DFT results

Calculations on Mg₉Bi₂Te₆ (No. 5) with rev-vdW-DF2 yield a formation energy per atom of -0.64 eV/atom.

Calculations on Sc₈MgK₁₀GeS₂₀ (No. 3) with HSE06 hybrid DFT yield a formation energy per atom of -1.75 eV/atom.

With r2SCAN+U, we obtain for MnLa₂BaO₆ (No. 4) a formation energy per atom of -3.13 eV/atom.

With r2SCAN meta-GGA, we obtain for Cu₁₈Pd₁₃Ni (No. 225) a formation energy per atom of -0.09 eV/atom.

With r2SCAN meta-GGA, we obtain for Be₁₅SiB₂C₆ (No. 59) a formation energy per atom of -0.19 eV/atom.

With r2SCAN+rVV10, we obtain for La4NiSb5 (Cmcm) a formation energy per atom of -1.22 eV/atom.

With r2SCAN meta-GGA, we obtain for Co₃Hf₂As (No. 194) a formation energy per atom of -0.44 eV/atom.

With r2SCAN+rVV10, we obtain for NiTeSe₅ (No. 1) a formation energy per atom of -0.11 eV/atom.

With r2SCAN meta-GGA, we obtain for NbAlO₃ (No. 194) a formation energy per atom of -2.84 eV/atom.

Calculations on LiMn2FeTe4 (I-42m) with r2SCAN+rVV10 yield a formation energy per atom of -0.48 eV/atom.

Calculations on Be₂Cu (No. 164) with r2SCAN meta-GGA yield a formation energy per atom of -0.04 eV/atom.

Calculations on Ni₂Mn₃Th (No. 191) with r2SCAN meta-GGA yield a formation energy per atom of -0.23 eV/atom.

With r2SCAN meta-GGA, we obtain for ZrMnGeN₃ (No. 5) a formation energy per atom of -0.87 eV/atom.

Calculations on P2Se5 (P-1) (no spin) with r2SCAN meta-GGA yield a formation energy per atom of -0.03 eV/atom.

With r2SCAN meta-GGA, we obtain for Co2N (Cmmm) a formation energy per atom of 0.18 eV/atom.

Calculations on TiRu2P3 (Pmn21) (no spin) with r2SCAN+rVV10 yield a formation energy per atom of -0.82 eV/atom.

With r2SCAN+rVV10, we obtain for CuP (No. 63) (spin-unpolarized) a formation energy per atom of -0.03 eV/atom.

Calculations on TiGaPN₄ (No. 82) with r2SCAN meta-GGA yield a formation energy per atom of -0.86 eV/atom.

With r2SCAN+U, we obtain for Sr7Cu4Tc6O21 (P-1) a formation energy per atom of -2.21 eV/atom.

With r2SCAN meta-GGA, we obtain for Ta₅LaN₄ (No. 12) a formation energy per atom of -1.16 eV/atom.

With r2SCAN meta-GGA, we obtain for WTa₄ (No. 87) a formation energy per atom of -0.05 eV/atom.

With r2SCAN meta-GGA, we obtain for Ga₃Co₃Mn₂ (No. 69) a formation energy per atom of -0.17 eV/atom.

Calculations on Y6Co13Cu5 (P-3m1) with r2SCAN meta-GGA yield a formation energy per atom of -0.13 eV/atom.

With r2SCAN meta-GGA, we obtain for Mo₂La₂N₅ (No. 123) a formation energy per atom of -1.15 eV/atom.

With r2SCAN meta-GGA, we obtain for NbMn2 (P63/mmc) a formation energy per atom of -0.06 eV/atom. Experimentally, it has a formation enthalpy of -45.2 kJ/mol (at 298 K, by drop calorimetry).

Calculations on Rh4SbTe3 (Pm) with r2SCAN meta-GGA yield a formation energy per atom of -0.36 eV/atom.

Calculations on Au₂CSe (No. 1) with r2SCAN+rVV10 yield a formation energy per atom of 0.04 eV/atom.

Calculations on Cd₂TeSe (No. 115) with r2SCAN+rVV10 yield a formation energy per atom of -0.61 eV/atom.

Calculations on Ti₃Ge (No. 86) (spin-unpolarized) with r2SCAN meta-GGA yield a formation energy per atom of -0.48 eV/atom.

Calculations on AlSbSiO₆ (No. 143) with r2SCAN meta-GGA yield a formation energy per atom of -2.48 eV/atom.

Calculations on B6Sb (P-3m1) with r2SCAN+rVV10 yield a formation energy per atom of 0.14 eV/atom.

Calculations on MnTiSc₃P₅ (No. 160) with r2SCAN+rVV10 yield a formation energy per atom of -1.32 eV/atom.